Calculated properties

## PbSe4Sr3 [P4/mmm], biaxially strained by +1% in the (001) plane, cell otherwise fixed
r2SCAN meta-GGA results
calculated Eg: 1.66 eV

## ordered In0.625Ga0.375N [Cm]
HSE06 hybrid DFT results
calculated Eg: 1.08 eV

## Ca2Mg2SnGe [Imma]
SCAN+rVV10 results
remark: doubtful: the gap is so narrow that the bands may be crossed or inverted
calculated Eg: 0.12 eV

## GeSi5 [Imm2], lattice fixed to that of SnSi5
HSE06 hybrid DFT results
calculated Eg: 1.23 eV

## AlHfIrRu [F-43m], ε = +2% along [111], all other strain components zero
HSEsol results
calculated Eg: 0.51 eV

## GaN2Y [P2/m], lattice fixed to that of ScGaN2
DFT (PBEsol) results
calculated Eg: 0.93 eV

## ordered Cd0.5Zn0.5S [P-4m2], under 1 GPa pressure
HSE06 hybrid DFT results
calculated Eg: 2.61 eV

## As3GeMg2PPb [P1]
HSE06 hybrid DFT results
calculated Eg: 1.13 eV

## wurtzite CdTe [P63mc]
HISS results
calculated Eg: 1.95 eV
experimental value: CdTe (wurtzite, P63mc): band gap = 1.53 eV (nanostructure, micro-photoluminescence)

## LaMgPdSi2 [F222]
HSE06 hybrid DFT results
calculated Eg: 0.00 eV

## AlGeO3 [P-31m]
LAK results
calculated Eg: 4.15 eV

## CaI6Mg2 [C2/m]
HSE06+D3 results
calculated Eg: 4.55 eV

## full-Heusler TiFe2Ge [Fm-3m]
HSE06 hybrid DFT results
calculated Eg: 1.77 eV

## Ga2Se2Te [Immm], lattice fixed to that of Sc2Se2Te
WC results
calculated Eg: 0.00 eV

## SrAuZn2Ga [Imm2]
r2SCAN meta-GGA results
calculated Eg: 0.00 eV

## pyrite-type N2Sn
LAK results
calculated Eg: 2.05 eV

## Pb6SnTe7 [R-3m]
SOGGA11 results
calculated Eg: 0.51 eV

## AlAuTa2 [P4/mmm]
DFT (PBEsol) results
calculated Eg: 0.00 eV

## Al3AsPSb [C222]
B3PW91 results
calculated Eg: 1.99 eV

## BGaNP [P3m1], ε_biax = -3.6% in the (0001) plane
GW (G0W0 from PBE) results
calculated Eg: 1.48 eV

## BrSeV [P2_1/m], under 4 GPa pressure
revTPSS results
calculated Eg: 0.29 eV

## L1₁-ordered CuPt
HSE06 hybrid DFT results
calculated Eg: 0.00 eV

## HfCuAl2 [P4/mmm]
HSE06 hybrid DFT results
calculated Eg: 0.00 eV

## Ti3FeRh2 [P4/mmm]
HSEsol results
calculated Eg: 0.00 eV